theta-TaN in P-6m2, +3.6% uniaxial strain along [0001]
functional: PBE
softest optical mode frequency at q = 0 (negative if unstable): 465.5 cm^-1

Hf1 O6 Pb1 Sr2 in P4/mmm
functional: HSE06@PBE
theoretical direct gap Eg,dir: 3.273 eV

Al1 As2 P1 in P-3m1
functional: PBEsol
remark: doubtful: it includes the strain energy of another functional's geometry
formation energy: 0.0 eV/atom

P1 Sb1 Sc1 Ta1 in P-6m2, uniaxial strain ∥ [1-100]: -2.4%
functional: PBE
density of states within about 0.2 eV of the Fermi energy: 0.391 states/eV per atom

LaSbRu2O6 in R3
functional: PBE
density ρ: 7.471 g/cm^3
⟨dNN⟩: 2.107 angstrom
unit-cell parameter a: 5.720 angstrom
unit cell dimension c: 13.15 angstrom
mean Sb-site bond distance (CN = 6): 2.275 angstrom

C1 Fe4 Sn1 Zr2 in P4/mmm
functional: PBEsol
remark: doubtful
density of states within about 0.2 eV of the Fermi energy: 0.330 states/eV per atom

Bi1 Co1 O2 S1 in P4mm
functional: PBE
remark: doubtful
unit-cell parameter a: 3.788 angstrom
unit cell dimension c: 5.264 angstrom
density ρ: 7.297 g/cm^3
⟨dNN⟩: 2.073 angstrom

Ag1 Au1 Ga6 in R-3m
functional: PBE
formation energy: 0.0 eV/atom

ScGaAl2N4 in P-42m, at 15 GPa
functional: GW (G0W0 from PBE)
theoretical direct gap Eg,dir: 4.696 eV

WMoO6, sheet
functional: PBE
remark: doubtful
E_vac − E_VBM: 8.0 eV

Ca2 F6 K1 Rb1 in Fm-3m, under uniaxial strain of +3% in the [001] direction, other dimensions fixed
functional: r²SCAN+D4
theoretical direct gap Eg,dir: 7.062 eV

InAlO3 in C2/m
functional: MACE-MPA-0+D3(BJ) (machine-learned potential)
softest optical mode frequency at q = 0 (negative if unstable): 74.39 cm^-1

Hf1 Nb1 O8 V2 in C2/m, biaxial ε∥ = +2.4%, (100) plane
functional: PBE
remark: doubtful
density of states within about 0.4 eV of the Fermi energy: 0.499 states/eV per atom
spin polarization near the Fermi level: 98.99 %
E(ε) − E(0): 11.01 meV atom⁻¹

TiOF2 (titanium oxyfluoride) in P4/mmm, P = 3 GPa
functional: LDA
unit-cell parameter a: 3.828 angstrom
unit cell dimension c: 3.629 angstrom
density ρ: 3.181 g/cm^3
⟨dNN⟩: 1.864 angstrom
min. O–1NN distance: 1.814 angstrom
longest O bond length in the first coordination shell: 1.814 angstrom
experimental value: TiOF2 (cubic, Pm-3m) at ambient pressure: density = 3.09 g/cm³ (X-ray diffraction)

orthorhombic distrontium silicide
functional: PBE
unit-cell parameter a: 8.130 angstrom
unit-cell parameter b: 5.151 angstrom
unit cell dimension c: 9.610 angstrom
density ρ: 3.356 g/cm^3
⟨dNN⟩: 3.210 angstrom
min. Si–1NN distance: 3.184 angstrom
experimental value: a = 8.11, b = 5.15, c = 9.54 Å (diffraction, on the paper's own axes)

Al3 Ga1 N8 Sc4 in Pm, uniaxial strain ∥ [100]: +2%
functional: PBEsol
theoretical direct gap Eg,dir: 0.580 eV

Ge4 Ni1 Pt1 Ru2 in Pm
functional: r2SCAN
remark: doubtful: it includes the strain energy of another functional's geometry
formation energy: -0.4 eV/atom

SnH4 (stannane) in Cmcm
functional: PBEsol
unit-cell parameter a: 4.207 angstrom
unit-cell parameter b: 10.80 angstrom
unit cell dimension c: 4.485 angstrom
density ρ: 4.001 g/cm^3
⟨dNN⟩: 1.115 angstrom

Co1 Fe1 Pd1 Rh1 in Pmmm, lattice parameters set to FeCoPdNi values
functional: PBE
density of states within about 0.2 eV of the Fermi energy: 1.028 states/eV per atom
average Fermi velocity: 3.173 10⁵ m/s
spin polarization near the Fermi level: 3.12 %
largest single-site spin moment (m_max): 2.693 μ_B

CoSi (cobalt monosilicide) in P63/mmc, relaxed from the NiAs structure type
functional: PBE
average volume per atom: 13 Å³ per atom

As1 Co1 V4 in P4/mcc
functional: PBE
average volume per atom: 13 Å³ per atom

TiWN in Cm, -1.5% biaxial strain in the (001) plane
functional: PET-OMAD-S (machine-learned potential)
E(ε) − E(0): 5.880 meV atom⁻¹
mean in-plane stress (negative in compression): -5.455 GPa

Al1 Ga2 N3 in Cm, biaxial ε∥ = -3%, (100) plane
functional: PBE
hole conductivity effective mass (directional harmonic mean): 0.548 m_e
E(ε) − E(0): 23.11 meV atom⁻¹
mean in-plane stress (negative in compression): -11.06 GPa

Cd1 Ge2 Mg1 O4 in P4mm
functional: LDA
theoretical band gap: 0.5 eV

fcc copper
functional: PBEsol
average volume per atom: 11 Å³ per atom
experimental value: volume = 11.81 Å³/atom (diffraction)

NaCl-type lithium bromide
functional: PET-OMAD-S+D3(BJ) (machine-learned potential)
formation energy: -1.8 eV/atom
experimental value: formation enthalpy = -350.2 kJ/mol (298 K, thermochemical tables)

VSe2 (vanadium diselenide), atomically thin sheet, uniaxial Δa/a0 = -1%, with a the shortest lattice vector
functional: PBEsol
remark: not the ground state
⟨dNN⟩: 2.458 angstrom
thickness d from the bottommost to the topmost atom: 3.179 angstrom
min. V–1NN distance: 2.458 angstrom
longest V bond length in the first coordination shell: 2.464 angstrom
in-plane strain perpendicular to the loading direction: 0.158 %

S2 Se2 Sn1 Zr1 in C2, uniaxial strain ∥ [010]: -1.5%
functional: PBE0@PBE
theoretical direct gap Eg,dir: 2.804 eV

tetragonal LaOCl in P4/nmm, -1.5% biaxial strain in the (001) plane
functional: PBEsol
E(ε) − E(0): 3.723 meV atom⁻¹
mean in-plane stress (negative in compression): -2.094 GPa

Cr5 O15 Sr6 in C2
functional: r2SCAN
total magnetic moment per atom: 0.5 μB/atom

CoNi3SiV3 in Pm
functional: PBEsol
density of states within about 0.2 eV of the Fermi energy: 1.092 states/eV per atom
spin polarization near the Fermi level: 14.99 %
largest single-site spin moment (m_max): 0.431 μ_B

Al4 As3 Sb1 in Amm2
functional: PBE
longitudinal sound speed in the polycrystalline material: 5.411 km/s
isotropic aggregate VS: 3.107 km/s
elastic Debye temperature θD: 350.7 K